Calculated properties

Compound & Symmetry & Case & lab value & Method & Volume [Å³/atom] \\
\hline
BaBe3O4 & P6322 & - & - & r²SCAN & 11 \\
LiNb$_{3}$O$_{8}$ & No. 113 & - & LiNb3O8 (P21/c): volume = 11.39 Å³/atom (diffraction) & r²SCAN & 12 \\
(H$_{2}$S)(As$_{4}$S$_{4}$) & No. 2 & treated as non-magnetic & - & r²SCAN+rVV10 & 22 \\
Y$_{16}$Sn$_{15}$ & No. 25 & treated as non-magnetic & - & r²SCAN & 28 \\
CaInN & No. 129 & - & - & r²SCAN+rVV10 & 18 \\
GaAl3Te6 & P1 & - & - & r²SCAN & 33 \\
Hf$_{2}$TiO$_{6}$ & No. 2 & - & - & r²SCAN & 13 \\
Sr4La2Bi2Mg3NiTa4O24 & P-1 & - & - & r²SCAN & 13 \\
Mo$_{2}$Re$_{2}$O$_{13}$ & No. 36 & - & - & r²SCAN+U+rVV10 & 13 \\
LiLaAg$_{15}$Ga$_{8}$Al$_{7}$Se$_{32}$ & No. 3 & - & - & HSEsol & 24 \\
Ca8HgGe15O40 & Cm & - & - & r²SCANh & 11 \\
ordered MoSe$_{0.5}$S$_{1.5}$ & No. 194 & - & - & r²SCAN+rVV10 & 19 \\
ThSi$_{2}$N$_{2}$ & No. 164 & - & - & r²SCAN+D4 & 17 \\
Na$_{9}$CaZr$_{24}$N$_{36}$ & No. 6 & - & - & r²SCAN & 13 \\
Cu7Se4 & Pnma & - & - & r²SCANh & 17 \\
Ba$_{5}$Ru$_{2}$O$_{9}$I$_{2}$ & No. 160 & - & - & r²SCAN+rVV10 & 22 \\
TaWB$_{2}$ & No. 26 & - & - & r²SCAN & 11 \\
TiO & Pm-3m & - & TiO (Fm-3m): volume = 9.11 Å³/atom (diffraction) & r²SCAN & 11 \\
Sc$_{4}$V$_{6}$C$_{9}$ & No. 8 & - & - & r²SCAN & 11 \\
Ti$_{2}$IrO$_{6}$ & No. 136 & - & - & r²SCANh & 10 \\
Pt19Ag6Au5B4 & P1 & - & - & r²SCAN & 15 \\
CoNi3As8 & R-3 & - & - & r²SCAN & 16 \\
PtGaSe & P21/c & - & - & r²SCAN & 19 \\
Mg$_{2}$Sn$_{3}$O$_{8}$ & No. 212 & - & - & HSE & 13 \\